Computed values

Q: What does AM05 give for CuAgSr2S2F2 [P-4m2, no. 115]?
A: The volume is 17.4 Å³/atom.

Q: What does HSE06 give for wurtzite-stannite CdCu2SiS4 ((010) in-plane biaxial strain of +0.75%)?
A: The volume is 19.6 Å³/atom.
When unstrained CdCu2SiS4 (Pmn21) is measured, the volume is 19.24 Å³/atom (diffraction).

Task: estimate the HSEsol result for ordered Cd0.2Hg0.8Se0.6S0.2Te0.2 [C2221, no. 20] ((010) in-plane biaxial strain of +1%).
Answer: volume 28.7 Å³/atom

Q: What does SevenNet-l3i5 (machine-learned potential) give for Mg3Au2Zn [Cmmm] (-2% uniaxial strain along [010])?
A: The volume is 18.0 Å³/atom.

Task: estimate the PBEsol+SOC result for Pd5ScSb [P4/mmm, no. 123].
Answer: volume 16.7 Å³/atom

Task: estimate the HSE06+D3 result for C2H6Cd [P21/c, no. 14].
Answer: volume 10.8 Å³/atom
In the lab, it shows a volume of 11.16 Å³/atom (150 K, diffraction).

Task: estimate the r2SCAN result for Li4Sr4As3P [Pm] (at 1 GPa) (remark: doubtful: the cell isn't fully relaxed).
Answer: volume 22.3 Å³/atom

Q: What does PBEsol give for ordered Al0.5In0.5S [R3m, no. 160]?
A: The volume is 19.6 Å³/atom.

Task: estimate the HSE06 result for ordered Rb2Te0.5S0.5Se2 [Cm, no. 8] ((100) in-plane biaxial strain of +1.6%).
Answer: volume 36.6 Å³/atom

Task: estimate the OFR2 result for Pt5ScAs [P4/mmm, no. 123].
Answer: volume 16.1 Å³/atom

Task: estimate the PBEsol result for K2NiF4-type SnSr2O4 [I4/mmm, no. 139] (ε_[110] = -2%, uniaxial).
Answer: volume 14.6 Å³/atom

Q: What does PBEsol give for NiCo2Fe5 [I4/mmm, no. 139] ((001) in-plane biaxial strain of -1%)?
A: The volume is 11.0 Å³/atom.

Q: What does r2SCAN+D3(BJ) give for S [P42/mnm, no. 136]?
A: The volume is 23.1 Å³/atom.
As measured, S (Fddd) has a volume of 25.32 Å³/atom (diffraction).

Q: What does CHGNet 0.3.0 (machine-learned potential) give for pyrochlore V2Lu2O7 (pressurized to 4 GPa)?
A: The volume is 11.1 Å³/atom.

Task: estimate the PET-OMat-S (machine-learned potential) result for PuPt2Si2 [P4/nmm] (remark: not the ground state).
Answer: volume 17.6 Å³/atom

Task: estimate the PBEsol result for IrCuCs2Cl6 [Fm-3m, no. 225].
Answer: volume 23.4 Å³/atom

Task: estimate the PET-MAD-S 1.6 (machine-learned potential) result for GaOsO4 [P21/c, no. 14] ((100) in-plane biaxial strain of -1%).
Answer: volume 10.3 Å³/atom

Q: What does r2SCAN give for ZrGeO4 [P21/c, no. 14]?
A: The volume is 11.0 Å³/atom.
Measurements on ZrGeO4 (I41/a) find a volume of 10.41 Å³/atom (diffraction).

Q: What does PET-OMat-S (machine-learned potential) give for ordered Ta0.5Nb0.5Co2 [P-3m1, no. 164]?
A: The volume is 12.7 Å³/atom.

Q: What does SevenNet-l3i5 (machine-learned potential) give for Ni6Pd2Sn3Sb [Pmm2] (+1% uniaxial strain along [001])?
A: The volume is 16.4 Å³/atom.

Task: estimate the r2SCAN result for YGe3 [Cmcm, no. 63] (pressurized to 4 GPa).
Answer: volume 19.7 Å³/atom

Task: estimate the rev-vdW-DF2 result for VW2S3Se3 [Cm, no. 8].
Answer: volume 19.0 Å³/atom

Q: What does HSE06+D3 give for C20H8O2 [P21/c, no. 14]?
A: The volume is 9.8 Å³/atom.

Task: estimate the r2SCAN+D3(BJ) result for Sn3TiS8 [P3m1, no. 156].
Answer: volume 22.1 Å³/atom

Q: What does r2SCAN give for ordered Cd0.75Hg0.25S [R3m, no. 160] ((11-20) in-plane biaxial strain of +3%)?
A: The volume is 26.4 Å³/atom.

Q: What does r2SCAN give for GaGeSb [P-3m1, no. 164]?
A: The volume is 27.0 Å³/atom.

Q: What does SevenNet-l3i5 (machine-learned potential) give for NiWSe4 [P2/c] (-0.75% uniaxial strain along [100])?
A: The volume is 19.2 Å³/atom.

Task: estimate the MACE-MPA-0 (machine-learned potential) result for Sr2GeO4 [Ama2, no. 40].
Answer: volume 16.1 Å³/atom

Q: What does PET-OMAD-S (machine-learned potential) give for BaCaCu2As2 [P-3m1]?
A: The volume is 21.7 Å³/atom.

Q: What does PBEsol give for IrHfSi [Pnma, no. 62]?
A: The volume is 15.5 Å³/atom.

Task: estimate the r2SCAN+rVV10 result for CsAs4N3O6 [P6/mmm, no. 191].
Answer: volume 17.0 Å³/atom

Task: estimate the PBEsol result for AuNb6V [Amm2, no. 38].
Answer: volume 16.9 Å³/atom